Calculated properties

SnGe2Si5 [Pm], C substituting for Ge (next to 3 Si and 1 Sn), 1 in 8 by PET-OMAD-S (machine-learned potential) -> energy of substitution 1.3 eV
NbLi<sub>2</sub>O<sub>3</sub> [C2/m] by r2SCAN+D3(BJ)-ATM -> heat of formation -2.6 eV per atom
Mn<sub>2</sub>TaGe [P4/mmm] by r²SCAN -> electronic DOS in a window of about ±0.4 eV centered on the Fermi energy 0.457 states/eV per atom, maximum site-projected spin moment 0.653 Bohr magnetons
Y3PtPd2In3 [P-62m], (10-10) surface, 6.6 Å film by GAM -> work function Φ 3.1 eV
Co<sub>4</sub>Mn<sub>4</sub>SiGe<sub>3</sub> [Pm] by PET-OMat-S (machine-learned potential) -> heat of formation -0.3 eV per atom
Sn<sub>2</sub>Ti<sub>2</sub>Sc<sub>2</sub>N(001) surface [I4/mmm], 22.1 Å thin film by r²SCAN -> average nearest-neighbour interatomic distance 2.391 angstrom, distance between the top and bottom atomic planes of the slab 19.37 angstrom, shortest nearest-neighbor distance 2.087 angstrom
BaAs<sub>2</sub> [Pc], Pb<sub>As</sub> defect (site 4 of 6), site fraction 1/24 by r²SCAN -> computed widest DOS gap near the Fermi level E<sub>F</sub> 0.321 eV, computed HOMO-LUMO energy gap ΔE<sub>HL</sub> 0.321 eV
wurtzite gallium monophosphide, Co<sub>Ga</sub> defect, site fraction 1/18 by HSE06 (remark: doubtful) -> computed widest DOS gap near the Fermi level E<sub>F</sub> 1.354 eV; vs lab value: GaP (P63mc): band gap 2.19 eV (nanostructure, film, 10 K, photoluminescence excitation)
Y2VAsO8 [I-4m2] by MS2 -> heat of formation -2.9 eV per atom
CuPS [Pnma], neutral Cu interstitial, 24-atom cell, from the pure elements by LDA (remark: doubtful: it includes the strain energy of another functional's geometry) -> formation energy 1.3 eV
Ga<sub>2</sub>AlZn<sub>3</sub>Hf [C2/m] by SevenNet-0 (machine-learned potential) -> bulk modulus B 77 GPa
CuIn4 [C2/m], neutral N interstitial, 30-atom cell by r2SCAN+rVV10 -> electronic DOS in a window of about ±0.4 eV centered on the Fermi energy 0.362 states/eV per atom
GaInB<sub>2</sub>As<sub>4</sub> [P1], neutral Ga<sub>As</sub> defect (next to 3 B), 32 atoms/cell by r²SCAN -> average outward breathing displacement of the defect's nearest neighbours 0.060 angstrom, maximum host-atom displacement 0.136 angstrom
Sn<sub>3</sub>YLa<sub>4</sub>(101) surface [I4/mcm], 11.1 Å thin film by r²SCAN -> surface formation energy 0.9 J m⁻²
PbZrCa<sub>2</sub>O<sub>6</sub> [R3], neutral Pb<sub>i</sub> defect, 40 atoms/cell by r²SCAN -> computed widest DOS gap near the Fermi level E<sub>F</sub> 1.258 eV, computed HOMO-LUMO energy gap ΔE<sub>HL</sub> 1.258 eV
WMoTa<sub>2</sub>S<sub>8</sub> [Pmm2] by HSE06+D3(BJ) -> bulk modulus B 72 GPa
rhombohedral barium bismuth oxide(11-20) surface, 9.3 Å thin film by r2SCAN+rVV10 -> E<sub>vac</sub> − E<sub>VBM</sub> 5.3 eV
CaRh3Sn2 [P6mm], Ta substituting for Ca, 1 in 6 by PBEsol -> electronic DOS in a window of about ±0.4 eV centered on the Fermi energy 0.497 states/eV per atom
NiRuSrO<sub>6</sub>(11-20) surface [P312], 5.0 Å thin film by PBEsol -> surface formation energy 0.7 J m⁻²
trirutile-type magnesium ditantalate, Cd<sub>Ta</sub> defect, site fraction 1/8 by HSE06 (remark: doubtful: the moment doesn't fit the electron count, so bands are partly filled on this k-mesh) -> computed widest DOS gap near the Fermi level E<sub>F</sub> 3.665 eV, computed HOMO-LUMO energy gap ΔE<sub>HL</sub> 0.000 eV, total spin moment per cell 2 Bohr magnetons, maximum site-projected spin moment 0.304 Bohr magnetons; vs lab value: undoped MgTa2O6 (P42/mnm): band gap 4.28 eV (absorption edge in optical transmission)
Co<sub>8</sub>MoTaTi<sub>2</sub> [Pmm2], Zr<sub>Ti</sub> defect (next to 12 Co, 2 Ta and 2 Ti), site fraction 1/4 by PBEsol+DMFT -> maximum long-time d-shell magnetic moment in the paramagnetic phase 0.268 Bohr magnetons, largest unscreened (instantaneous) d-shell local moment 1.798 Bohr magnetons
ZnCaBaAs<sub>2</sub>(110) surface [Cmc2<sub>1</sub>], 12.5 Å thin film by TM -> EA 1.9 eV
GeSiN2O [Pc], F substituting for O (next to 1 Ge and 1 Si), 1 in 8 by DD-r2SCANH (remark: doubtful: a hybrid seldom loses a moment, so this one has probably kept a false state from its start) -> computed widest DOS gap near the Fermi level E<sub>F</sub> 2.906 eV, computed HOMO-LUMO energy gap ΔE<sub>HL</sub> 0.000 eV, total spin moment per cell 0.000 Bohr magnetons, maximum site-projected spin moment 0.000 Bohr magnetons
OsScGe [P-62m] by HSE06 -> computed energy gap 0.0 eV